## Cs4TlCl5(1 1 0) surface in #79, film thickness 15.1 Å
HSE results
mean distance to the nearest neighbour: 3.304 Å
distance between the film's outermost nuclei: 13.74 Å
shortest distance between two atoms: 3.094 Å

## CuPtF6 in #148
LDA results
density of states within about 0.2 eV of the Fermi level: 0.678 states/eV per atom
spin polarisation near the Fermi level: -97.63 %
largest spin moment on one atom: 0.593 μB

## Pd5Sn in Cmmm, (010) surface, 11.4 Å film
LDA results
work function: 5.32 eV

## EuRu2As2 in #139
HSE results
net moment: 1.40 μB per atom
experiment: saturation moment per atom 1.352 μB (polycrystal, 2 K, SQUID magnetometry in 10 kOe)

## Zr4CSb2As, (11-20)-oriented slab, about 7 Å thick, with tin in place of the outermost antimony
HSE03 results
theoretical band gap: 0.00 eV

## Ga2AlP3(1 0 0) surface in #5, film thickness 5.8 Å
GGA-PBEsol results
ionization potential: 5.45 eV

## ordered Mg0.5Zn0.5S(0 1 0) surface in #62, film thickness 3.7 Å
GGA-PBEsol results
remark: doubtful: the cells may differ in a second way, such as a distortion that only some of them made, so their differences needn't come from the stated change
theoretical band gap: 3.24 eV

## VPt4Ni3 in #139, neutral O interstitial defect (O_i), 32 atoms/cell
r²SCAN results
remark: doubtful
density of states within about 0.4 eV of the Fermi level: 0.889 states/eV per atom
spin polarisation near the Fermi level: -45.53 %
net spin moment of the cell: 10.21 μB
largest spin moment on one atom: 1.048 μB